DFT results

With PET-OMat-S (machine-learned potential), we obtain for BaPtSO6 [P312] (remark: without LO-TO splitting) a top zone-centre optical mode of 701 1/cm.

With LDA, we obtain for tetragonal GaAlCu2Se4 [I-4] (remark: without LO-TO splitting) a top zone-centre optical mode of 350 1/cm.

Calculations on trigonal CrVC [P3m1] with MACE-MPA-0 (machine-learned potential) (remark: without LO-TO splitting) yield a top zone-centre optical mode of 648 1/cm.

Calculations on GaAl2P2As [P3m1] (at 2 GPa) with r²SCAN (remark: without LO-TO splitting) yield a top zone-centre optical mode of 453 1/cm.

With PBEsol, we obtain for tetragonal Ga4NP2As [I-42m] (+3.6% [110]/[001] shear strain) (remark: without LO-TO splitting) a top zone-centre optical mode of 544 1/cm.

Calculations on triclinic In2Se5S [P1] ([001] axis strained by +2%, remaining dimensions unchanged) with HSE06+D3(BJ) (remark: without LO-TO splitting) yield a top zone-centre optical mode of 308 1/cm.

Calculations on Ti2Mo2S5Te3 [P3m1] with rVV10 (remark: without LO-TO splitting) yield a top zone-centre optical mode of 405 1/cm.

With r²SCAN, we obtain for tetragonal MgBaSb [I4/mmm] (remark: without LO-TO splitting) a top zone-centre optical mode of 213 1/cm.

Calculations on orthorhombic Al2GaAs3 [Immm] with r²SCAN (remark: without LO-TO splitting) yield a top zone-centre optical mode of 239 1/cm.

With PET-OMat-S (machine-learned potential), we obtain for antiperovskite SnSr3O [Pm-3m] (remark: without LO-TO splitting) a top zone-centre optical mode of 223 1/cm.

With PBEsol, we obtain for monoclinic TaVMg2N4 [P2/m] (remark: without LO-TO splitting) a top zone-centre optical mode of 694 1/cm.

Calculations on delafossite CuInO2 [R-3m] with r²SCAN (remark: doubtful; without LO-TO splitting) yield a top zone-centre optical mode of 671 1/cm. As measured, it has a highest zone-centre phonon of 678 cm⁻¹ (3-layer polytype, powder, Raman).

Calculations on hexagonal Ru3Nb [P63/mmc] with HSE06 (remark: without LO-TO splitting) yield a top zone-centre optical mode of 236 1/cm.

With r²SCAN, we obtain for 27R-SiC (-1% axial strain in the [0001] direction) (remark: without LO-TO splitting) a top zone-centre optical mode of 979 1/cm. As measured, unstrained SiC (3C (zinc blende), F-43m) has a highest zone-centre phonon of 797.5 cm⁻¹ (292 K, FTIR reflectance).

Calculations on Ga3Al2N3P2 [R3m] (on the lattice of Ga3Al2N3As2) with PBEsol (remark: without LO-TO splitting) yield a top zone-centre optical mode of 657 1/cm.

Calculations on monoclinic MoHgO4 [C2/c] ((100) biaxial strain, ε = -2.4%) with r²SCAN (remark: without LO-TO splitting) yield a top zone-centre optical mode of 926 1/cm.

With PET-MAD-S 1.6 (machine-learned potential), we obtain for monoclinic Si6GeCSn4 [C2] ((001) biaxial strain, ε = -1.2%) (remark: without LO-TO splitting) a top zone-centre optical mode of 605 1/cm.

With PBEsol, we obtain for hexagonal Zn2Ag3Ca [P6/mmm] (remark: without LO-TO splitting) a top zone-centre optical mode of 216 1/cm.

With HSE06, we obtain for Pb3Nb2O8 [R-3m] (on the lattice of Ba3Nb2O8) (remark: without LO-TO splitting) a top zone-centre optical mode of 910 1/cm.

Calculations on Sr2In2O2Te3 [C2/m] (on the lattice of Sr2Bi2O2Te3) with PBEsol (remark: without LO-TO splitting) yield a top zone-centre optical mode of 474 1/cm.

With r²SCAN, we obtain for tetragonal Al2NP [P-4m2] (remark: without LO-TO splitting) a top zone-centre optical mode of 620 1/cm.

With PET-MAD-S 1.6 (machine-learned potential), we obtain for Ti5Mo [P4/mmm] (remark: without LO-TO splitting) a top zone-centre optical mode of 232 1/cm.

With PBEsol, we obtain for orthorhombic PtCuPd4Fe2 [Cmmm] (remark: without LO-TO splitting) a top zone-centre optical mode of 249 1/cm.

Calculations on trigonal Zn2Co2Ge [P-3m1] ([11-20] axis strained by -2.4%, remaining dimensions unchanged) with HSE06 (remark: without LO-TO splitting) yield a top zone-centre optical mode of 316 1/cm.